Q: What does LDA give for a neutral C self-interstitial in Ni3C (P6322) (in the nickel-rich limit, using a cell of 24 atoms) (remark: doubtful: it includes the strain energy of another functional's geometry)?
A: The formation energy is 0.5 eV.

Task: estimate the PBEsol result for the (001) surface of Sn3InAg (C2/m) (17.4 Å thin film).
Answer: calculated band gap 0.0 eV

Task: estimate the r²SCAN result for an ultrathin sheet of HfTeSe4 (C2/m) (1 monolayer).
Answer: calculated smallest direct gap 1.240 eV

Q: What does r2SCAN+rVV10 give for substitutional Pb on the Li site in Nb3LiO8 (Cm) (1 in every 4 substituted) (remark: doubtful: the moment doesn't fit the electron count, so bands are partly filled on this k-mesh)?
A: The calculated widest gap near the Fermi level is 1.897 eV and the calculated gap between filled and empty levels is 0.000 eV.
Experimentally, undoped Nb3LiO8 (P21/c) has a band gap of 3.76 eV (powder, diffuse reflectance).

Q: What does MACE-MPA-0 (machine-learned potential) give for Si3GeC6 (Cm)?
A: The longitudinal speed of sound in a polycrystal is 9.422 km/s, the transverse speed of sound in a polycrystal is 5.559 km/s and the elastic Debye temperature is 848.8 K.

Q: What does BEEF-vdW give for substitutional Rb on the Tl site (8-fold site) in CoTl3Cl5 (I4/mcm) (1 in every 12 substituted)?
A: The net spin moment of the cell is 12 μB and the largest spin moment on one atom is 2.436 μB.

Task: estimate the HSE06 result for substitutional Be on the P site in Ag3PSe4 (Pmn21) (1 in every 4 substituted) (remark: doubtful: it includes the strain energy of another functional's geometry).
Answer: substitution energy 1.3 eV

Q: What does HSE06 give for the (001) surface of SiGe (Pnnm) (7.9 Å film, hydrogen-capped)?
A: The calculated smallest direct gap is 1.881 eV and the surface energy relative to the bulk and H2 molecules is 0.186 J/m².

Task: estimate the HSE12 result for BiMn2Te (P-6m2).
Answer: largest spin moment on one atom 4.307 μB

Task: estimate the MVS result for a neutral interstitial C atom in W4SrO12 (Im-3m) (34 atoms per supercell) (remark: doubtful: the cell's symmetry or starting geometry may have kept it from a lower structure).
Answer: density of states within about 0.4 eV of the Fermi level 0.355 states/eV per atom

Task: estimate the HSE06 result for substitutional Sn on the Mg site in Ga2Zn3Mg (Immm) (1 in every 6 substituted).
Answer: density of states within about 0.4 eV of the Fermi level 0.264 states/eV per atom

Q: What does PBEsol give for Sn2Ga3IrScY2 (Amm2)?
A: The calculated band gap is 0.0 eV.

Task: estimate the vdW-DF3-opt1 result for CaPdGa2Ge (I4mm).
Answer: volume 19 Å³/atom

Task: estimate the HSE06 result for Cu2Mg2Ca (P-1).
Answer: density of states within about 0.4 eV of the Fermi level 0.402 states/eV per atom

Task: estimate the HSE06 result for a (100) slab of TaSiP (ca. 8 Å thick, in the ordered crystal's own setting, outermost Ta sites occupied by V).
Answer: calculated band gap 0.0 eV

Q: What does LDA give for substitutional F on the O site (5-fold site) in perovskite TiLaO3 (Pnma) (dopant: F, 4.17%)?
A: The density of states within about 0.4 eV of the Fermi level is 0.473 states/eV per atom.

Q: What does SOGGA give for substitutional Bi on the In site in InTi3N (Pm-3m) (1 in every 8 substituted) (remark: doubtful: the moment doesn't fit the electron count, so bands are partly filled on this k-mesh)?
A: The net spin moment of the cell is 2.17 μB and the largest spin moment on one atom is 0.168 μB.

Task: estimate the HSE06 result for Te substituting for Sb (next to 1 Al, 2 Ga and 1 In) in InGa4AlSb6 (P2) (1 in 24) (remark: doubtful: the k-mesh, or the interpolation on it, may be too coarse).
Answer: calculated widest gap near the Fermi level 0.688 eV

Q: What does LDA give for the (100) surface of Al4InN5 (I-4) (10.6 Å thin film) (remark: doubtful: it includes the strain energy of another functional's geometry)?
A: The surface energy is 3.7 J/m2.

Q: What does HSE06 give for PdSrSi3 (I4mm)?
A: The calculated band gap is 0.0 eV.

Q: What does LDA give for a (001) slab of Al3Fe4 (~10 Å thick ({100} of the parent cubic lattice))?
A: The net magnetic moment is 1.0 μB/atom.

Task: estimate the PBEsol result for the (11-20) surface of delafossite CuScO2 (R-3m) (8.0 Å thin film).
Answer: electron affinity 2.0 eV

Q: What does HSEsol give for a neutral vacancy on the Zn sublattice in ZnCuPt2 (R-3m) (36 atoms per supercell)?
A: The density of states within about 0.4 eV of the Fermi level is 0.379 states/eV per atom.

Q: What does r²SCAN give for substitutional P on the N site in GaCa3N (Pm-3m) (1 in every 7 substituted)?
A: The substitution energy is 0.6 eV.